Calculated properties

compound	symmetry	system	functional	remark	result	experiment
NiIn	P63/mmc, #194	-	BLYP	-	near-Fermi-level density of states (DOS, window half-width ≈ 0.4 eV) 0.547 states/eV per atom	-
BeCd2ZnTe4	I-4, #82	-	r2SCAN	-	calculated smallest direct gap 1.875 eV	-
Ga9NAs8	P31m	-	GFN1-xTB (tight binding)	-	elastic tensor component C44 27.07 GPa; ν_H 0.283; Vickers hardness (empirical model) 4.547 GPa; v_L (polycrystal) 4.429 km s⁻¹; polycrystalline shear wave velocity 2.437 km s⁻¹; Debye temperature from elastic constants 286.1 K	-
RbY2TlS4	P-6m2, #187	-	r2SCAN	-	m_h* (harmonic average over directions) 1.020 m0	-
K2O (dipotassium monoxide)	P42/mnm, #136	-	PET-OMAD-S (machine-learned potential)	-	elastic tensor component C44 12.73 GPa; ν_H 0.284	-
ZrCuAl2	P4/mmm, #123	-	SCAN	-	formation enthalpy -0.48 eV atom⁻¹	-
Au2S (digold sulfide)	Pn-3m, #224	-0.8% [111] uniaxial strain	TASK	-	calculated E_gap 3.12 eV	-
BaSr5SSe3Te2	Cm	-0.8% uniaxial strain along [100]	SevenNet-0 (machine-learned potential)	-	lowest optical phonon frequency at Γ (imaginary shown as negative) 41.47 1/cm	-
WNi4	I4/m, #87	-1.2% [110] uniaxial strain	HSE06	-	calculated E_gap 0.00 eV	-
Fe2Ga	I4/mcm, #140	-	SevenNet-l3i5 (machine-learned potential)	-	formation enthalpy 0.10 eV atom⁻¹	-
ordered Cd0.5Zn0.5S0.75Se0.25	Cmm2, #35	-	r2SCAN	-	static dielectric constant 9.2	-
ordered Mg0.5Zn0.5O	I41/amd, #141	(001)-plane biaxial strain: -2.25%	WC	-	mean atomic volume 9.4 Å3/atom	-
chalcopyrite-type zinc tin antimonide	-	-3% [110] uniaxial strain	PET-MAD-S 1.6+D3(BJ) (machine-learned potential)	without LO-TO splitting	maximum zone-center phonon frequency (no LO-TO splitting) 219 1/cm	-
L10 PtPd	-	-	PBEsol+DMFT	-	long-time d-shell moment in the paramagnet (maximum over sites) 0.088 μB; instantaneous d-shell moment (maximum over sites) 0.770 μB; quasiparticle mass enhancement factor m*/m_b 1.069	-
LiAlS2	I-42d	-	PET-OMAD-S (machine-learned potential)	without LO-TO splitting	maximum zone-center phonon frequency (no LO-TO splitting) 430 1/cm	-
Ca2Ag3In	Cm, #8	-	PBEsol	-	near-Fermi-level density of states (DOS, window half-width ≈ 0.4 eV) 0.522 states/eV per atom; maximum zone-centre vibrational frequency of the computational cell 190.4 1/cm	-
MgPt2Ni	Cmmm, #65	+2.25% shear, axes [010] and [100]	r2SCAN+SOC	-	net magnetic moment μ 0.26 μB/atom	-
ordered ZnAl0.5Ga1.5O4	R-3m, #166	-	r2SCAN	-	mean atomic volume 10.1 Å3/atom	-
NaAgYInI6	R3, #146	-	PBEsol	-	m_h* (harmonic average over directions) 1.652 m0; Voigt–Reuss–Hill shear modulus 4.85 GPa; Young's modulus (Voigt–Reuss–Hill average) 13.35 GPa; elastic tensor component C11 24.47 GPa; elastic tensor component C12 14.06 GPa; elastic tensor component C13 15.04 GPa	-
Na2POF5	Imm2, #44	-	r2SCANh	-	calculated E_gap 6.43 eV	-
Hf2SnSb3	P-4m2, #115	-	HSE06	-	near-Fermi-level density of states (DOS, window half-width ≈ 0.2 eV) 0.337 states/eV per atom	-
LiCuS	F-43m	-	r2SCAN	-	calculated smallest direct gap 1.417 eV	-
TaNbRu	I4mm, #107	-	r2SCAN	-	lattice parameter a 3.190 Å; length of lattice vector c 9.735 Å; density 12.57 g cm⁻³; nearest-neighbor distance averaged over all atoms 2.754 Å	-
tetradymite-type Sb2SeTe2	R-3m, #166	-	r2SCAN+rVV10	-	formation enthalpy -0.20 eV atom⁻¹	-
In2GaN3	Pm	-	SevenNet-0 (machine-learned potential)	-	Debye temperature from elastic constants 405.4 K	-
ordered Ga0.5In0.5As0.5Sb0.5	P3m1, #156	(11-20)-plane biaxial strain: -0.75%	LDA	-	mean atomic volume 27.5 Å3/atom	-
C (carbon)	R-3m, #166	+1.2% [0001] uniaxial strain	vdW-DF-C09	doubtful: the k-mesh, or the interpolation on it, may be too coarse; without LO-TO splitting	maximum zone-center phonon frequency (no LO-TO splitting) 1609 1/cm	unstrained C (diamond, Fd-3m): highest zone-centre phonon = 1332 cm⁻¹ (single crystal, T2g, Raman)
Cu2AlBS4	I-4	+1.6% biaxial strain in the (001) plane	PBEsol	without LO-TO splitting	maximum zone-center phonon frequency (no LO-TO splitting) 607 1/cm	-
NaGaO2	R-3m	+3% biaxial strain in the (0001) plane	PBEsol	-	mean atomic volume 10.8 Å3/atom	unstrained NaGaO2 (Pna21): volume = 13.12 Å³/atom (diffraction)
FeSi-type chromium monogermanide	-	-	r2SCAN	-	near-Fermi-level density of states (DOS, window half-width ≈ 0.2 eV) 0.536 states/eV per atom; spin polarization around the Fermi energy -36.69 %; largest atomic spin magnetic moment 2.033 μB	-
Ba2AsCl	R-3m, #166	-	PBEsol	-	compression modulus 28 GPa	-
NaFeO3	R-3, #148	-	r2SCAN	-	calculated E_gap 1.56 eV	-